Simulation summary

When hexagonal Ti2Al3C4 (P63/mmc, #194) is calculated with PET-MAD-S 1.6 (machine-learned potential), the elastic tensor component C44 is 160.4 GPa, the Poisson's ratio from the Hill-averaged bulk and shear moduli is 0.174, the isotropic aggregate V_P is 9.774 km s⁻¹, the polycrystalline transverse sound velocity is 6.139 km s⁻¹ and the Debye temperature (elastic) is 910.9 K.
We ran HSE03+SOC on In2AsSb (P-4m2) (remark: doubtful: the gap is so narrow that the bands may be crossed or inverted) and found that its computed minimum vertical band gap is 0.069 eV. In experiments on InAs0.50Sb0.50 (alloy, zinc blende, F-43m), the band gap is 0.11 eV (film, 5 K, magneto-infrared transmission).
When ZnNiCd2F8 (Immm) is calculated with DFT-PBE, the computed energy band gap is 1.46 eV.
We ran MS2 on orthorhombic Ag3Cu2NiSn2 (Pmm2, #25) and found that its density of states N(E) averaged over approximately E_F ± 0.2 eV is 0.332 states/eV per atom.
We ran TPSS on a two-dimensional crystal of Mo3S5Se and found that its computed energy band gap is 1.78 eV.
We ran DFT-PBE on orthorhombic NiCu3 (Pmmm, #47) and found that its Fermi-surface average of v_F is 4.674 10⁵ m/s.
We ran MACE-MPA-0+D3(BJ) (machine-learned potential) on hexagonal Na3Cl2I (P-6m2, #187) (remark: without LO-TO splitting) and found that its highest phonon wavenumber at q = 0 (without LO–TO splitting) is 243 cm^-1.
When tetragonal Sr2MgMoO6 (I4/m, #87) (-1.2% axial strain in the [100] direction) is calculated with PET-OMat-S (machine-learned potential), the strain-induced change in total energy is 1.070 meV per atom and the uniaxial stress (+ tensile, − compressive) is -2.245 GPa.
We ran DFT-PBEsol on monoclinic CoZnO2 (Cm, #8) and found that its V/N is 11.4 Å3/atom.
When β-Si3N4 (P63/m) (-2% biaxial strain in the (10-10) plane) is calculated with DFT-PBE, the V/N is 10.3 Å3/atom. When unstrained Si3N4 (P63/m) is measured, the volume is 10.40 Å³/atom (295 K, diffraction).
We ran DFT-r2SCAN on orthorhombic Pb4SSeTe2 (Pmm2, #25) (+1.6% biaxial strain parallel to (010)) and found that its CBM effective mass is 0.16 m0.
When thortveitite-type In2Si2O7 (+2.25% biaxial strain parallel to (100)) is calculated with DFT-PBE (remark: doubtful), the hole effective mass m_h* harmonically averaged over directions is 2.112 m0.
When tetragonal TiTaNbCo9 (P4mm, #99) (+2.4% biaxial (001) strain at constant perpendicular cell length) is calculated with DFT-PBEsol (remark: doubtful), the strain-induced change in total energy is 21.53 meV per atom.
We ran DFT-r2SCAN on cubic HfPtSn (F-43m, #216) and found that its CBM effective mass is 0.75 m0.
When orthorhombic CaS3 (Pmm2, #25) is calculated with DFT-PBE, the computed energy band gap is 0.00 eV.
When a sheet of SnSe (+3% biaxial strain in its plane) is calculated with DFT-HSE06, the E_vac − E_CBM is 3.37 eV.
We ran DFT-PBE on wurtzite SiC (initialized in the wurtzite phase) and found that its computed minimum vertical band gap is 3.942 eV. Experimentally, SiC (cubic, F-43m) has a smallest direct gap of 6.0 eV (300 K).
We ran revPBE on CoPtAgAl (F-43m) (on the lattice of RuPtAgAl) and found that its density of states N(E) averaged over approximately E_F ± 0.2 eV is 0.984 states/eV per atom, its Fermi-surface average of v_F is 3.425 10⁵ m/s, its DOS spin polarization near E_F is -61.10 % and its highest spin moment of any atom is 1.522 Bohr magnetons.
We ran DFT-PBE on Au2BiSbS4 (Cc) and found that its E_form is -0.20 eV/atom.
When hexagonal Rb3Sb (P63/mmc) (-1.5% uniaxial strain along [1-100]) is calculated with revPBE+D3, the V/N is 51.4 Å3/atom.
When β-MoTe2 (+0.5% axial strain in the [010] direction) is calculated with r²SCAN+D3(BJ), the V/N is 25.7 Å3/atom. Experiment gives unstrained MoTe2 (P63/mmc) a volume of 24.96 Å³/atom (diffraction).
We ran DFT-PBEsol on tetragonal RuPd (P4/mmm, #123) and found that its computed energy band gap is 0.00 eV.
We ran rev-vdW-DF2 on PtZnO2 (P4/nmm) (-2.25% biaxial strain in the (001) plane, other dimensions held) and found that its computed minimum vertical band gap is 0.915 eV.
When rhombohedral Pb2SnTiO6 (R3m, #160) is calculated with DFT-PBEsol, the V/N is 13.0 Å3/atom.
When TiN (Fm-3m) (on the lattice of InN) is calculated with DFT (LDA) (remark: doubtful; without LO-TO splitting), the highest phonon wavenumber at q = 0 (without LO–TO splitting) is 208 cm^-1.
When trigonal HfSi5C6 (P3m1, #156) is calculated with DFT-PBEsol, the calculated density is 4.840 g/cm³, the average distance from each atom to its closest neighbor is 1.911 Å, the a-axis length is 3.141 Å, the cell parameter along the c axis is 15.70 Å and the average nearest-neighbor distance at the 4-coordinate Hf site is 2.099 Å.
We ran DFT-PBEsol on tetragonal Ca2ZrTiO6 (I4/m, #87) (remark: without LO-TO splitting) and found that its highest phonon wavenumber at q = 0 (without LO–TO splitting) is 821 cm^-1.
When CdZnS2 (P3m1) (+3% uniaxial strain along [11-20], other dimensions held) is calculated with PW91, the CBM effective mass is 0.14 m0.
We ran DFT-PBE on monoclinic SnGe3Si2N8 (Pm, #6) (+4.5% shear deformation between [001] and [010]) and found that its strain-induced change in total energy is 4.333 meV per atom and its τ is 2.428 GPa.
When rhombohedral Cd2SeTe (R-3m, #166) is calculated with PET-OMat-S (machine-learned potential), the V/N is 26.3 Å3/atom.
We ran DFT (LDA) on CsRbTeI6 (F-43m) (+1.5% uniaxial strain along [001]) and found that its V/N is 41.3 Å3/atom.
When La4Ni3O8 (I4/mmm) (+1% biaxial strain in the (001) plane) is calculated with DFT-PBE (remark: doubtful), the density of states N(E) averaged over approximately E_F ± 0.4 eV is 0.276 states/eV per atom.